Simulation summary

crystal & space group & case & functional & calculated band gap [eV] & expt. \\
\hline
Sc2Al2As3N & I4/mmm & - & r2SCAN & 0.0 & - \\
K2Br3 & R-3c & at 2 GPa & PBE & 0.0 & - \\
ordered Hf0.5Zr0.5N & P4/mmm & ε_biax = +3% in the (100) plane, all other strains zero & vdW-DF-C09 & 0.0 & - \\
FePtPdNi & R3m & -2% biaxial strain in the (10-10) plane & PBEsol & 0.0 & - \\
AlBi2FeO6 & R3 & - & PBE0 & 3.9 & - \\
ordered SnS0.6Se1.4 & Cm & ε_biax = +2.4% in the (010) plane, all other strains zero & r2SCAN+rVV10 & 0.8 & - \\
ordered InGa0.5Al0.5O3 & R3 & ε_biax = +3% in the (11-20) plane, all other strains zero & HSE06@PBE & 3.2 & - \\
BaPSe3 & P21/c & ε = +1.6% along [001], all other strain components zero & HSE06@PBE & 3.1 & - \\
A15 V3Ga & - & under biaxial strain of +2% in the (001) plane & PBE & 0.0 & unstrained V3Ga (Pm-3n): band gap = 0 eV (a metal, no gap) \\
ordered SrZr0.5Ti0.5O3 & P4/mmm & at p = 2 GPa & PBE & 1.9 & - \\
hexagonal Li3P & P63/mmc & under biaxial strain of +1% in the (0001) plane & HSE03 & 1.2 & - \\
ordered In0.8Al0.2Sb & Imm2 & - & optB88-vdW & 0.0 & - \\